First-principles data

Crystal; Space group; System; Functional; Remark; Result; measured
Ag2Hg2P2Se5S3; P1, triclinic; -; DFT-LDA; -; energy of mixing from AgHgPS4 and AgHgPSe4 in the Pc structure 4.152 meV/atom; -
Bi2Si2O7; C2/m, monoclinic; -; GGA-PBEsol; -; mean electron mass 0.72 electron masses; -
Si2CGe; Fmm2, orthorhombic; -0.8% [001] uniaxial strain; r²SCAN+D3(BJ); -; density of states within about 0.2 eV of the Fermi level 0.033 states/eV per atom; -
Ta2ZrC2Si; I4mm; -; r²SCAN; -; density of states within about 0.2 eV of the Fermi level 0.304 states/eV per atom; -
SrAgO2; P4/mmm; -; GGA-PBEsol; -; volume 15 Å³ per atom; -
B4P2NSb; P-4m2, tetragonal; -; GGA-PBEsol; -; density of states within about 0.2 eV of the Fermi level 0.083 states/eV per atom; -
RbCa2O6At; R-3, rhombohedral; -; r²SCAN; -; "lowest optical phonon at the zone centre (negative if imaginary) 62.41 cm⁻¹; mean electronic relative permittivity 3.304; long-wavelength refractive index (mean over directions) 1.818"; -
LaLuNb2O8; Cm, monoclinic; -; r²SCAN+D3(BJ)-ATM; -; hole mass (harmonic mean over directions) 3.029 m_e; -
Li2ZrCl6; R-3; -; SG4; doubtful: it includes the strain energy of another functional's geometry; energy of formation -1.8 eV per atom; -
Nb5C2N3; P-6m2, hexagonal; -; GGA-PBEsol; -; resistivity at 300 K 19 μΩ cm; -
TaMo5; P2/m; -; PET-MAD-S 1.6 (machine-learned potential); -; volume 16 Å³ per atom; -
2H-TaSe2; P63/mmc; -0.8% uniaxial strain along [1-100]; rev-vdW-DF2; -; volume 23 Å³ per atom; unstrained TaSe2 (P63/mmc): volume = 21.58 Å³/atom (diffraction)
Ac4N2Te3; C2/m, monoclinic; -; HSE; -; "calculated smallest direct gap 2.008 eV; hole mass (harmonic mean over directions) 1.167 m_e"; -
BaLaZn2Ge2; P-3m1, trigonal; -; SevenNet-l3i5 (machine-learned potential); -; bulk modulus 49 GPa; -
thortveitite-type indium pyrosilicate; -; -; GGA-PBEsol; -; energy of formation -2.3 eV per atom; -
SrAgPO4; I-4, tetragonal; -; HLE17; doubtful; hole mass (harmonic mean over directions) 8.639 m_e; -
CaClI; C2/m, monoclinic; -; r²SCAN+D3(BJ); -; energy of formation -2.4 eV per atom; -
ZrSnO4; P21/c, monoclinic; -; HSE; -; calculated band gap 4.4 eV; -
Ca2CdI6; P-31m, trigonal; -; r²SCAN+D4; doubtful; mean electron mass 0.60 electron masses; -
AgCdAsS4; I-4, tetragonal; -; r²SCAN; -; static permittivity 10; -
LaRu2GeP; I4mm, tetragonal; under biaxial strain of +2% in the (001) plane; GGA-PBEsol; -; volume 18 Å³ per atom; -
YScAg4; C2/m; +0.5% biaxial strain in the (010) plane; r²SCAN+SOC; -; "density of states within about 0.2 eV of the Fermi level 0.382 states/eV per atom; energy relative to the unstrained cell 0.328 meV/atom; mean in-plane stress, positive in tension 0.563 GPa"; -
AcF2I; P-3m1, trigonal; -; HISS; -; calculated band gap 5.8 eV; -
SrAg2Se2; P-3m1, trigonal; using the SrAg2S2 cell parameters; HSE; without LO-TO splitting; top optical phonon 184 cm⁻¹; -